Calculated properties

Formula	Symmetry	Case	Theory	Result	experimental value
trigonal AsI3	P-31m, #162	-	PBE+D3(BJ)	lowest optical phonon at the zone centre (negative if imaginary) 42.85 cm⁻¹; mean electronic relative permittivity 8.509; long-wavelength refractive index (mean over directions) 2.917	AsI3 (R-3): electronic permittivity = 3.9 (along c); AsI3 (hexagonal, R-3): refractive index = 2.23 (at 589 nm, along c, approximate)
tetragonal Sr2GaTaO6	I4/m, #87	-1% (001) biaxial strain	DFT-PBE	lowest optical phonon at the zone centre (negative if imaginary) 44.71 cm⁻¹; mean electronic relative permittivity 4.519; long-wavelength refractive index (mean over directions) 2.126; birefringence (extraordinary less ordinary index) 0.018	-
rhombohedral Sb2Te3	R-3m, #166	-	PBE+D4	lowest optical phonon at the zone centre (negative if imaginary) 52.15 cm⁻¹	-
In2GaAsSb2	P3m1	at 1.5 GPa	RPBE	lowest optical phonon at the zone centre (negative if imaginary) 33.61 cm⁻¹	-
ZnCd3Te4	P-43m	-2.4% uniaxial strain along [110]	bond-order (force field)	lowest optical phonon at the zone centre (negative if imaginary) 67.92 cm⁻¹	-
tetragonal MgHfO3	P4mm, #99	-	MACE-MPA-0+D3(BJ) (machine-learned potential)	lowest optical phonon at the zone centre (negative if imaginary) 122.5 cm⁻¹	-
lonsdaleite Si	-	-0.5% (10-10) biaxial strain	PET-OMAD-S (machine-learned potential)	lowest optical phonon at the zone centre (negative if imaginary) 81.24 cm⁻¹	-
fluorite-type CoSi2	Fm-3m	-2% uniaxial strain along [111]	PET-MAD-S 1.6 (machine-learned potential)	lowest optical phonon at the zone centre (negative if imaginary) 303.8 cm⁻¹	-